{"compound": "CaF2 (calcium fluoride)", "space_group": "P4/nmm, #129", "method": "GGA-PBE", "cell volume per atom [Å3/atom]": 13, "measured": "CaF2 (Fm-3m): volume 13.59 Å³/atom (diffraction)"}
{"compound": "CrFe3Ba4O8", "space_group": "P4/mmm, #123", "method": "r²SCAN", "cell volume per atom [Å3/atom]": 16}